In experiments on unstrained Bi3Se4 (R-3m), a = 4.23, c = 40.4 Å (powder XRD). Within PBE+D3(BJ), Bi3Se4 (space group R-3m) (+1.6% uniaxial strain along [1-100]) is found to have a c-axis lattice parameter of 37.21 Å, a crystal density of 7.919 g/cm^3, a ⟨d_NN⟩ of 2.908 Å, a smallest first-neighbour distance of selenium of 2.862 Å, a distance from Se to its farthest first-shell neighbor of 3.147 Å and an average lateral strain of -0.867 %.
Within r2SCAN meta-GGA, MnFe2Pd4Ni5 (space group Pmm2) (+2% biaxial strain in the (001) plane) is found to have a magnetic moment per atom of 1.29 μB/atom.
Experiment gives CsI3 (Pnma) a volume of 47.45 Å³/atom (diffraction). CsI3 (space group I4/mmm) was studied in DFT (PBEsol), where its volume equals 40.9 Å3/atom.
ordered Si0.5Ge0.5 (space group Pm) (+2% biaxial strain in the (001) plane, other dimensions held) was studied in HSE06@PBE, where its theoretical minimum direct band gap equals 0.676 eV.
Within WC, a sheet of WTe2 (+4% uniaxial strain in its plane, at right angles to a shortest lattice vector, other dimensions held) is found to have a N(E) within ~0.2 eV of E_F of 0.196 states/eV per atom, a strain energy of 21.21 meV atom⁻¹ and a uniaxial stress (tension positive) of 4.396 N/m.
Sc2O2S (space group P63/mmc) (+1% uniaxial strain along [1-100]) was studied in rSCAN, where its hole effective mass (harmonic mean over directions) equals 0.848 m_e.
ScPb2NbO6 (space group Amm2) (-1.5% biaxial strain in the (100) plane) was studied in DFT (PBE) (remark: doubtful), where its effective mass of electrons equals 1.03 m_e.
CaYb (space group Pmmn) (-0.75% uniaxial strain along [100]) was studied in DFT (PBEsol), where its volume equals 38.8 Å3/atom.
In5P3As2 (space group I-4m2) was studied in r2SCAN meta-GGA (remark: without LO-TO splitting), where its highest Γ-point phonon frequency equals 325 cm⁻¹.
MgHf2O5 (space group Cmcm) was studied in LDA+U (remark: doubtful), where its hole effective mass (harmonic mean over directions) equals 1.017 m_e.
Within DFT (PBE), W2MoO9 (space group Cmmm) (+1.6% uniaxial strain along [001]) (remark: doubtful: the gap is so narrow that the bands may be inverted) is found to have an effective mass of electrons of 0.23 m_e.
ZrGeO4 (space group P21) was studied in r2SCAN meta-GGA, where its enthalpy of formation equals -2.71 eV atom⁻¹.
In the lab, InN (P63mc) shows a band gap of 0.7 eV (photoluminescence). Within SCAN, B1 InN is found to have a theoretical E_g of 0.35 eV.
CuAu-ordered GaAlAs2 (space group P-4m2) was studied in MACE-MPA-0 (machine-learned potential), where its ΔE (vs. Cm phase) equals -1.09 meV atom⁻¹.
Within optB88-vdW+U, Pb2Zn2SeSTe2 (space group P3m1) is found to have a hole effective mass (harmonic mean over directions) of 0.515 m_e.
Within DFT (PBE), CsRbSn2Br6 (space group P4/mmm) (+2% biaxial strain in the (100) plane) (remark: doubtful) is found to have a strain energy of 4.397 meV atom⁻¹.